When Zr2In in P63/mmc is calculated with vdW-DF-C09, the V/N is 21.8 Å³ per atom. When PtRuW2 in P4/mmm is calculated with GGA-PBEsol, the V/N is 14.7 Å³ per atom. When Ge2NbTa2Zr in P4mm is calculated with PET-OMAD-S (machine-learned potential), the V/N is 17.5 Å³ per atom. When GePb in C2/m (at 2 GPa) is calculated with AM05, the V/N is 30.5 Å³ per atom. When B4PAsSb2 in Amm2 (-1.5% biaxial strain in the (010) plane) is calculated with PET-MAD-S 1.6+D3(BJ) (machine-learned potential), the V/N is 14.6 Å³ per atom. We ran rVV10 on orthorhombic CuGeO3 (-1% uniaxial strain along [010]) (remark: not the ground state) and found that its V/N is 12.3 Å³ per atom. When unstrained CuGeO3 (Pmma) is measured, the volume is 11.98 Å³/atom (diffraction). We ran LDA on LaZnSi in P-6m2 and found that its V/N is 21.2 Å³ per atom. We ran r²SCAN on CuMgScTe3 in P2_1/m and found that its V/N is 25.7 Å³ per atom. We ran r2SCAN+rVV10 on HfS2 in C2/m and found that its V/N is 22.6 Å³ per atom. We ran PET-MAD-S 1.6 (machine-learned potential) on Al3Nb2 in P4/m and found that its V/N is 16.3 Å³ per atom. We ran LDA on FHOZn in Pmn2_1 and found that its V/N is 8.6 Å³ per atom. Experimentally, FHOZn (Pnma) has a volume of 9.38 Å³/atom (diffraction). We ran PET-OMat-S (machine-learned potential) on AsBiLu2O8 in C2 (-1.2% biaxial strain in the (001) plane) and found that its V/N is 12.2 Å³ per atom. When Al4AsGaSb4 in R3m is calculated with r2SCANh, the V/N is 27.9 Å³ per atom. We ran AM05 on Co2In2Sr in I4/mmm and found that its V/N is 19.9 Å³ per atom. We ran BEEF-vdW on Pt5S3Se5Te2 in P3m1 and found that its V/N is 23.4 Å³ per atom. We ran r²SCAN on Al2PSb in R3m and found that its V/N is 24.8 Å³ per atom.